First-principles data

zinc silicon nitride (ZnSiN2) in P-6m2; r²SCAN; average volume per atom 10 Å³/atom
ordered ScIn0.5Ga0.5O3 in P-6m2; TPSS; average volume per atom 12 Å³/atom
Ni2Y2SiTe in R3m; GGA-PBEsol; average volume per atom 19 Å³/atom
Ta in Fm-3m; DFT-LDA; average volume per atom 18 Å³/atom; vs experimental value: Ta (P-421m): volume = 18.34 Å³/atom (diffraction)
tantalum(III) nitride (TaN) in P6_3/mmc; GGA-PBEsol; average volume per atom 11 Å³/atom; vs experimental value: TaN (P6/mmm): volume = 11.28 Å³/atom (diffraction)
Bi2Te in P4/nmm; DFT-LDA; average volume per atom 30 Å³/atom
AlGa3N3P in P3m1; PET-MAD-S 1.6 (machine-learned potential); average volume per atom 13 Å³/atom
H12CuSiN2O6 in P-1; r2SCAN+D3(BJ); average volume per atom 7 Å³/atom